Simulation summary

| Crystal | Symmetry | Case | Theory | Result | experiment |
|---|---|---|---|---|---|
| Zr5AlSn3 | P63/mcm, No. 193 | neutral vacancy on the Zr sublattice (V_Zr) (7-fold site), 36-atom cell, from the pure elements | r²SCAN | defect formation energy 2.5 eV | - |
| Co3IrSb4P4 | P1, No. 1 | - | r²SCAN | volume 17 A^3/atom | - |
| LiAgCuTaTe4 | P222 | - | LDA | volume 28 A^3/atom | - |
| MoWVReTe8 | Cm, No. 8 | - | rev-vdW-DF2 | CBM effective mass 0.90 m_0 | - |
| Sc2CoSi2 | P4/mbm, No. 127 | (1 0 0) slab, 9.1 Å film | HSE | density of states N(E) averaged over approximately EF ± 0.2 eV 0.530 states/eV per atom | - |
| RhZnSb | F-43m, No. 216 | (1 1 0) slab, 12.8 Å film | r²SCAN+D3(BJ) | density of states N(E) averaged over approximately EF ± 0.2 eV 0.493 states/eV per atom | - |
| PbAt2 | R-3m | sheet, 2 layers | rev-vdW-DF2 | energy of cleavage 0.2 J/m^2 | - |
| Bi12SnO20 | I23, No. 197 | S substitutional on O (S_O) (3-fold site), 1 in 20 | DSH | calculated maximum gap around the Fermi energy 3.682 eV; calculated HOMO-LUMO gap 3.682 eV | undoped Bi12SnO20 (I23): band gap 2.86 eV (powder, 295 K, diffuse reflectance) |
| silver aluminum disulfide | Pna21, No. 33 | (1 0 0) slab, 6.6 Å film | r²SCAN+D4 | E_vac − E_CBM 3.2 eV | - |
| scheelite-type hafnium germanate | - | As substitutional on O (As_O), 1 in 16 | r²SCAN | substitutional energy 8.3 eV | - |
| Sr2Cu3Al6 | - | (10-10)-oriented slab, about 13 Å thick (on the ordered crystal's own axes) | HSE | density of states N(E) averaged over approximately EF ± 0.2 eV 0.266 states/eV per atom | - |
| Ga3Al5P7As | R3m, No. 160 | neutral vacancy on the P sublattice (V_P) (site 3 of 7), 48-atom cell, from the pure elements | r²SCAN | defect formation energy 4.0 eV | - |